Computed values

Task: estimate the GGA-PBEsol result for Mg3HgF8 in C2/m, #12.
Answer: formation enthalpy -3.0 eV per atom

Q: What does PET-OMAD-S (machine-learned potential) give for Sr5Cl2Br8 in P4/n, #85?
A: The formation enthalpy is -2.3 eV per atom.

Task: estimate the PW91 result for CrFeRh4Ge2 in R-3m, #166 (remark: doubtful: it includes the strain energy of another functional's geometry).
Answer: formation enthalpy -0.2 eV per atom

Q: What does revPBE give for Sc2GeSiO7 in Cm, #8 (remark: doubtful: it includes the strain energy of another functional's geometry)?
A: The formation enthalpy is -2.7 eV per atom.

Task: estimate the SevenNet-0 (machine-learned potential) result for MnVBi2Br2 in Pm, #6 (remark: not the ground state).
Answer: formation enthalpy -0.2 eV per atom

Task: estimate the PBE+D3(BJ) result for β-trisilicon tetranitride in P63/m, #176 (relaxed from P63/m) (remark: doubtful: it includes the strain energy of another functional's geometry).
Answer: formation enthalpy -1.3 eV per atom
In experiments on it, the formation enthalpy is -828 kJ/mol, or -1.226 eV/atom (powder, 298.15 K, fluorine combustion calorimetry).

Q: What does SevenNet-0 (machine-learned potential) give for K2Sr2Si2O7 in P-3?
A: The formation enthalpy is -2.6 eV per atom.

Q: What does r2SCAN meta-GGA give for germanium disulphide-II?
A: The formation enthalpy is -0.4 eV per atom.
When GeS2 (phase not stated) is measured, the formation enthalpy is -125.4 kJ/mol (298 K).

Q: What does GGA-PBEsol give for SrReO3 in P63mc?
A: The formation enthalpy is -2.0 eV per atom.

Q: What does GGA-PBE give for Sr2BiNbO6 in P4/mmm?
A: The formation enthalpy is -2.3 eV per atom.

Q: What does PBEsol+D3(BJ) give for In2GaAlO6 in R3, #146 (remark: doubtful: it includes the strain energy of another functional's geometry)?
A: The formation enthalpy is -2.1 eV per atom.

Q: What does r2SCAN meta-GGA give for CdMg4O5 in I-4m2, #119?
A: The formation enthalpy is -2.5 eV per atom.